crystal; space group; method; result; observed
ZnTe; P6422; an optimally tuned hybrid with spin-orbit coupling; calculated band-gap energy 1.41 eV; ZnTe (F-43m): band gap = 2.26 eV
Sr2Ac6O11; R-3m; DFT-r2SCAN; "theoretical density 8.17 g/cc; energy relative to competing phases 42 meV atom⁻¹; crystal binding energy relative to isolated atoms 6.37 eV per atom"; -